DFT results

With r2SCAN meta-GGA, we obtain for tetragonal HfAu4 [No. 87] (lattice parameters set to TiAu4 values) a mean distance to the nearest neighbour of 2.820 Å and a mean distance from the Hf site to its 12 nearest neighbours of 2.872 Å.
With r2SCAN meta-GGA, we obtain for rhombohedral Zr2VAl3 [No. 166] (AFM, alternating (10-11) planes) (remark: doubtful: it includes the strain energy of another functional's geometry) an energy relative to the ferromagnetic start of -30.23 meV per V atom.
With vdW-DF-cx, we obtain for cubic OF2 [No. 225] a formation energy of 1.0 eV per atom.
Calculations on rhombohedral Hf3Sn2O10 [No. 166] (lattice parameters set to Hf3Ti2O10 values) with r2SCAN meta-GGA yield a calculated smallest direct gap of 3.692 eV.
With PET-OMAD-S (machine-learned potential), we obtain for trigonal Nb4MoSi3C8 [No. 156] (under biaxial strain of +0.8% in the (0001) plane) a volume of 13 Å³ per atom.
With HSE06 hybrid DFT, we obtain for monoclinic ScGa3Al3N7 [No. 8] a calculated band gap of 4.0 eV.
Calculations on SOCl2 [P21/c] (at 4 GPa) with mBJ yield a calculated smallest direct gap of 4.555 eV.
With HSE06+BSE, we obtain for trigonal Ba3SrNb2O9 [No. 164] a binding energy of the lowest direct exciton of 0.735 eV, an energy of the lowest bright exciton of 3.961 eV and a refractive index at 589 nm with excitons of 2.202.
With N12, we obtain for Ta7Ag6 [R-3m] a density of states within about 0.4 eV of the Fermi level of 0.862 states/eV per atom.
Calculations on tetragonal Mg2Hg3Te5 [No. 119] (under biaxial strain of +0.8% in the (001) plane) with r2SCAN meta-GGA yield a volume of 35 Å³ per atom.
With r2SCAN-L, we obtain for antiperovskite Sc3InN [Pm-3m] (+1.2% biaxial strain in the (111) plane) a volume of 18 Å³ per atom. Experiment gives unstrained Sc3InN (Pm-3m) a volume of 17.60 Å³/atom (diffraction).
Calculations on cubic Bi2Mo2O7 [No. 227] with DFT (PBEsol) yield a net magnetic moment of 0.4 μB per atom.